MACE-MPA-0 (machine-learned potential) predicts that FeAg (#166) (-0.8% (10-10) biaxial strain) has a V/N of 15.0 Å³/atom.
r2SCAN+rVV10 predicts that WHfS3Te (#156) (P = 2 GPa) has a density of states N(E) averaged over approximately E_F ± 0.2 eV of 0.378 states/eV per atom.
PET-OMat-S (machine-learned potential) gives ordered In0.2Ga0.8P (#160) (remark: without LO-TO splitting) a highest optical phonon frequency at Γ of 372 cm-1.
PBE+D3(BJ) predicts that InGa3Te4 (P3m1) has a bulk modulus B of 26 GPa.
DFT-PBEsol predicts that Ni3Ag3Sn2 (#38) (-1% (001) biaxial strain) has a density of states N(E) averaged over approximately E_F ± 0.2 eV of 0.570 states/eV per atom, an energy difference ΔE with respect to the unstrained lattice of 1.273 meV/atom and an average of the two in-plane principal stresses (tension taken as positive) of -1.239 GPa.
SevenNet-l3i5 (machine-learned potential) predicts that ε-FeSi (P213) (+1% biaxial strain in the (111) plane) has an energy difference ΔE with respect to the unstrained lattice of 2.191 meV/atom and an average of the two in-plane principal stresses (tension taken as positive) of 3.122 GPa.
DFT-PBEsol gives ordered Hf0.5Zr0.25Ti0.25O2 (#6) (-2.4% (001) biaxial strain) a V/N of 10.7 Å³/atom.
MACE-MPA-0 (machine-learned potential) gives TaNb2N3 (Amm2) a V/N of 10.9 Å³/atom.
PET-OMAD-S (machine-learned potential) gives Au2In (#194) a V/N of 18.7 Å³/atom.
PET-OMat-S (machine-learned potential) gives Ti2GaAl (Cmmm) (+0.75% biaxial strain in the (100) plane) a V/N of 16.1 Å³/atom.
DFT-r2SCAN gives fluorite TiO2 (Fm-3m) a V/N of 9.2 Å³/atom. Experimentally, TiO2 (P42/mnm) has a volume of 10.41 Å³/atom (diffraction).
DFT-r2SCAN predicts that Sc2PbTe4 (Pnma) (remark: doubtful: it includes the strain energy of another functional's geometry) has a ΔH_f of -1.16 eV/atom.
DFT-PBE predicts that ordered Mg0.5Zn0.5O (#166) (-1.5% (0001) biaxial strain) (remark: without LO-TO splitting) has a highest optical phonon frequency at Γ of 534 cm-1.
DFT (LDA) gives hexagonal NiSe (remark: doubtful: it includes the strain energy of another functional's geometry) an energy relative to the R3m phase of 49.05 meV/atom.
DFT-PBEsol predicts that Ga3BSb4 (P3m1) has a ΔH_f of 0.13 eV/atom.
rev-vdW-DF2 gives AuTlH4 (Cmmm) a density of states N(E) averaged over approximately E_F ± 0.2 eV of 0.083 states/eV per atom.
DFT-PBEsol predicts that Zr2NbN3 (#71) has a V/N of 11.3 Å³/atom.
rSCAN predicts that YB12 (#225) has a ΔH_f of -0.27 eV/atom.
DFT-PBEsol gives Li2MgMn3O8 (#166) (-1.2% uniaxial strain parallel to [0001]) an average transverse strain of 0.209 %.
DFT-PBEsol predicts that SrC2N2S2 (#15) (-0.8% uniaxial strain parallel to [010]) has a unit-cell edge length a of 9.967 Å, a unit cell dimension b of 6.466 Å, a c-axis length of 8.026 Å, a ρ_calc of 2.617 g/cm3, an avg. NN distance r_NN of 1.520 Å and a shortest bond length from C to its first coordination sphere of 1.188 Å. Measurements on SrC2N2S2 (C2/c) find a = 9.855, b = 6.629, c = 8.196 Å (diffraction, on the paper's own axes).
MACE-MPA-0 (machine-learned potential) predicts that Sn2Ge5C (#156) has a ΔH_f of 0.38 eV/atom.
DFT-PBE gives Fe2RuNi (#123) (fixed Fe2CoNi cell) (remark: doubtful) a spin polarisation near the Fermi level of -33.95 %.
DFT-PBE predicts that CaOsS3 (I4/mcm) has a density of states N(E) averaged over approximately E_F ± 0.2 eV of 0.475 states/eV per atom.
DFT-PBE predicts that antiperovskite Mn3GaC (Pm-3m) has a C44 of 95.99 GPa, a largest single-site spin moment (m_max) of 1.218 μB, an isotropic Poisson ratio (VRH) of 0.262, a v_L (polycrystal) of 7.101 km/s, a speed of sound (shear waves, polycrystal) of 4.034 km/s and a Debye temperature from elastic wave velocities of 599.8 K. When it is measured, the ordered moment is 1.54 μB (powder, for Mn, 150 K, neutron diffraction).
PBE+U gives Ni3ZnTa2O9 (#158) a V/N of 11.0 Å³/atom.
DFT-PBE gives Li5V4O8 (#216) (remark: not the ground state) a magnetic moment of 0.53 μB per atom.
DFT-PBEsol predicts that Hf3Si3N8 (Pm) has an effective mass of electrons of 0.65 mₑ.
DFT-PBE predicts that spinel Co3O4 (remark: not the ground state) has a V/N of 9.6 Å³/atom. Measurements on Co3O4 (Fd-3m) find a volume of 9.43 Å³/atom (296 K, diffraction).
DFT-PBEsol predicts that CdSn4S5 (#139) has a unit-cell edge length a of 4.036 Å, a c-axis length of 28.33 Å, a ρ_calc of 5.380 g/cm3, an avg. NN distance r_NN of 2.698 Å, a shortest bond length from Cd to its first coordination sphere of 2.625 Å and a distance from Cd to its farthest first-shell neighbor of 2.854 Å.
DFT (LDA) gives RuRh (#221) a magnetic moment of 0.00 μB per atom.
PET-MAD-S 1.6+D3(BJ) (machine-learned potential) gives GeSSe (#156) a min. optical phonon freq. at Γ (imag. as negative) of 138.1 cm-1.
DFT-PBE predicts that CoPd2Ni (#123) (+3% (110) biaxial strain) has a V/N of 13.8 Å³/atom.